First-principles data

r²SCANh run on TcGa31Sb8As24 in R3m finished: volume = 24 A^3/atom
r²SCAN+rVV10 run on Li2CdSb in Fm-3m, (331) surface (remark: perhaps lowered by a distortion) finished: surface energy γ = 0.6 J m⁻²
r2SCAN run on orthorhombic C3HfTi2 in Immm, no. 71, neutral vacancy on the C sublattice, carbon-rich environment finished: defect formation enthalpy ΔHf = 0.8 eV
r²SCAN+U run on monoclinic MnO6Sm2Ti in P2_1/c, no. 14 finished: density = 6.82 g/cm^3, E_compound − E_competing phases = -10 meV per atom
r²SCAN+rVV10 run on SrYCuTe3 in Cmcm finished: net magnetic moment μ = 0.0 μB/atom
r2SCAN run on tetragonal HfSnY in P4/nmm, no. 129 finished: modulus of rigidity (G) = 42 GPa
vdW-DF-cx run on LiBa2Cu in P63/mmc finished: volume = 37 A^3/atom
HSE06 run on trigonal Rb2HfF6 (rubidium hexafluorohafnate) in P-3m1, no. 164 finished: calculated minimum vertical gap between the valence and conduction bands = 9.55 eV
r2SCAN run on orthorhombic Ca2HfO4 in Pbam, no. 55, neutral vacancy on the Ca sublattice (remark: unsure) finished: vacancy-induced Δμ_tot = 0.00 Bohr magnetons
r²SCAN (on a learned potential's structures, which DFT didn't relax again where its forces were small, with any size correction from that potential's own relaxations) run on calcite-type GaBO3 in R-3c finished: diffusion barrier of oxygen vacancies along the easiest route = 1.13 eV
r2SCAN run on rhombohedral CoFe4In2 in R-3m, no. 166 finished: max. atomic moment = 2.86 Bohr magnetons, μ_0M_s = 1.41 T, Fermi-level spin polarization magnitude = 47 %, energy gain of the FM state over the most stable alternative spin configuration = 94 meV per magnetic atom
r2SCAN run on Ce3S4 in I-43d finished: volume = 23 A^3/atom
r²SCAN with the RPA's correction run on orthorhombic NbSi in Cmcm, no. 63 finished: average E_f of a set of vacancies after RPA correction = 1.06 eV
G₀W₀@r²SCAN run on monoclinic PbS3 in P2_1/m, no. 11, start: r²SCAN finished: smallest vertical quasi-particle gap at the G₀W₀ level with an r²SCAN reference = 0.92 eV, energy difference between the lowest direct and fundamental quasiparticle gaps (G₀W₀, r²SCAN starting point) = 0.09 eV
PBEsol run on orthorhombic CuPSe in Pnma, no. 62 finished: formation energy per atom = -0.1 eV/atom
r2SCAN run on trigonal ordered Mg1.5Zn0.5Au in P-3m1, no. 164, (10-11)-oriented surface finished: surface energy γ = 1.0 J m⁻²
r²SCAN+rVV10 run on tetragonal Re3Ta5 in P4/mmm, no. 123 finished: net magnetic moment μ = 0.0 μB/atom
r²SCAN+rVV10 run on InSbTe2 in R-3m finished: B0 = 40 GPa
r²SCAN+rVV10 run on monoclinic S3Tl2Zr in P2_1/m, no. 11 finished: modulus of rigidity (G) = 19 GPa, E-modulus = 49 GPa
r²SCAN+rVV10 run on rhombohedral AlPSZn in R3m, no. 160 finished: density = 3.25 g/cm^3, E_compound − E_competing phases = -8 meV per atom, atomization energy per atom = 3.87 eV/atom
HSE06+D3 run on tetragonal In2Sb4SnZn in I-42m, no. 121 finished: net magnetic moment μ = 0.0 μB/atom
r2SCAN run on cubic GePt7 in Fm-3m, no. 225 finished: net magnetic moment μ = 0.0 μB/atom
r²SCAN+rVV10 run on rhombohedral Bi2Se4Sn in R-3m, no. 166, neutral vacancy on the Bi sublattice finished: vacancy-induced Δμ_tot = 0.79 Bohr magnetons
r²SCAN+rVV10 run on BiSc6Te5 in C2/m finished: formation energy per atom = -1.2 eV/atom
r²SCANh run on triclinic CaMg15N24Ta8 in P1, no. 1 finished: net magnetic moment μ = 0.0 μB/atom
HSE06 run on orthorhombic BGaO4Sr in Pnma, no. 62 finished: calculated minimum vertical gap between the valence and conduction bands = 5.55 eV, calculated electronic band gap Eg with SOC included = 5.44 eV, density = 4.74 g/cm^3, E_compound − E_competing phases = 54 meV per atom
r2SCAN run on chalcopyrite-type LiN2P, (100)-oriented surface finished: surface energy γ = 2.3 J m⁻²
r2SCAN run on trigonal Al3Ca3O14SbSi2 in P321, no. 150 finished: net magnetic moment μ = 0.0 μB/atom
r²SCAN+U run on LiGe2VO6 in C2/c finished: volume = 11 A^3/atom [experimental value: LiGe2VO6 (P21/c): volume 11.04 Å³/atom (diffraction)]
r²SCAN+rVV10 run on Al2CO in P63mc finished: formation energy per atom = -1.5 eV/atom
r²SCAN+D4 run on monoclinic AsSbSe3 in P2_1/c, no. 14 finished: net magnetic moment μ = 0.0 μB/atom
r2SCAN run on half-Heusler RhSnTa finished: B0 = 181 GPa